Simulation summary

According to GGA-PBEsol, Zn4S2TeSe in P-4m2 has an average volume per atom of 22.1 Å3/atom. At the mBJ level, Na6AsPO8 in P23 (at 5 GPa) shows an electron effective mass m* of 0.74 m_e. At the vdW-DF-C09 level, Ge<sub>2</sub>Sc<sub>2</sub>STe<sub>4</sub> in #160 shows an average volume per atom of 27.1 Å3/atom. According to PBE+D3(BJ), Pb<sub>2</sub>Au in #140 has an average volume per atom of 25.6 Å3/atom. Measurements on it find a volume of 25.13 Å³/atom (diffraction). At the GGA-PBEsol level, YLuO<sub>3</sub> in #161 (+1.5% uniaxial strain along [11-20]) shows a cell parameter a of 5.680 Å, a c-axis length of 14.76 Å, a calculated density of 7.460 g/cm^3, an average distance from each atom to its closest neighbor of 2.187 Å, a minimum first-shell distance around Lu of 2.173 Å and a maximum distance from Lu to its first-shell neighbors of 2.296 Å. At the PET-MAD-S 1.6 (machine-learned potential) level, Cu<sub>2</sub>HN in #160 shows an average volume per atom of 9.5 Å3/atom. According to mBJ, YSc<sub>3</sub>InN<sub>5</sub> in #8 has a direction-averaged hole mass m<sub>h</sub> (harmonic mean) of 0.721 m_e. According to GFN1-xTB (tight binding), W<sub>3</sub>S<sub>5</sub>Se in #8 has a calculated direct gap E<sub>g</sub>,dir of 1.842 eV.